We ran PBE on the cesium yttrium silver fluoride Cs$_{2}$YAgF$_{6}$ in Fm$\bar{3}$m, No. 225 (+4.5% (110) biaxial strain) (remark: without LO-TO splitting) and found that its top optical phonon is 447 cm-1.

We ran GW (G₀W₀@LDA) on zincblende ZnS and found that its theoretical smallest direct gap is 3.396 eV. Experiment gives it a band gap of 3.7 eV (295 K, optical transmission).

We ran WC on scheelite SrWO$_{4}$ in I4$_{1}$/a, No. 88 ((001) biaxial strain, ε$_{∥}$ = -4.5%, ε$_{⊥}$ = 0) (remark: doubtful) and found that its mean electron mass is 4.12 m_e.

When CaGeCS in Pmm2, No. 25 is calculated with PBEsol (remark: doubtful: the gap is so narrow that the bands may be inverted), the mean electron mass is 0.22 m_e.

We ran vdW-DF-cx on ordered TiS$_{1.5}$Te$_{0.5}$ in P3m1, No. 156 (remark: doubtful) and found that its density of states within about 0.4 eV of the Fermi level is 0.605 states/eV per atom.

When W4S3Se5 in Cm (Cm order with 45% unlike pairs) is calculated with PBE (remark: doubtful: it includes the strain energy of another functional's geometry), the energy of formation is -0.66 eV/atom.

When 4H-SnS2 in P63mc is calculated with SCAN (remark: doubtful: it includes the strain energy of another functional's geometry), the energy of formation is -0.47 eV/atom. Experiment gives SnS2 (berndtite, P-3m1) a formation enthalpy of -40 kcal/mol.

When the Gd-Ru-Ga compound Gd$_{2}$RuGa$_{3}$ in P6$_{3}$/mmc, No. 194 is calculated with PBE+U, the largest spin moment on one atom is 6.980 μB.

We ran PBEsol on YSc2GaN4 in C2/m (-1.2% uniaxial strain along [001]) and found that its hole mass (harmonic mean over directions) is 0.248 m_e, its energy relative to the unstrained cell is 1.456 meV/atom and its uniaxial stress, positive in tension is -3.342 GPa.

We ran revPBE on TlBiS2 in R-3m and found that its lowest optical phonon at the zone centre (negative if imaginary) is 35.50 cm⁻¹.

We ran PBE on ordered CdSe$_{0.5}$Te$_{0.5}$ in R3m, No. 160 (+1.2% (0001) biaxial strain) and found that its strain normal to the (0001) plane is -0.935 %.

We ran PBE+D3(BJ) on AgH$_{4}$AsO$_{4}$ in P2/m, No. 10 and found that its density is 4.180 g/cm³, its mean distance to the nearest neighbour is 1.242 Å, its lattice constant a is 4.487 Å, its lattice constant b is 3.403 Å, its lattice constant c is 6.525 Å and its β of the conventional cell is 90.20 °.

We ran PBEsol on the indium gallium oxide InGaO$_{3}$ in R32, No. 155 (-2.25% (0001) biaxial strain) and found that its mean electron mass is 0.17 m_e.

When ordered Ta$_{0.5}$Nb$_{0.5}$N in P$\bar{6}$m2, No. 187 (ε_[0001] = -1%, uniaxial) is calculated with PBE, the energy relative to the unstrained cell is 2.748 meV/atom and the uniaxial stress, positive in tension is -7.615 GPa.

We ran MACE-MPA-0 (machine-learned potential) on Pb2HfNbO6 in P4/mmm (-1% [001] uniaxial strain) and found that its volume is 14.1 Å³/atom.

When the Pt-Au compound PtAu in P$\bar{6}$m2, No. 187 is calculated with PET-MAD-S 1.6 (machine-learned potential), the shear modulus (Hill average) is 32.88 GPa, the Young's modulus (Hill average) is 92.82 GPa, the elastic constant C11 is 280.8 GPa, the elastic constant C12 is 160.5 GPa, the elastic constant C13 is 127.6 GPa and the elastic constant C33 is 212.5 GPa.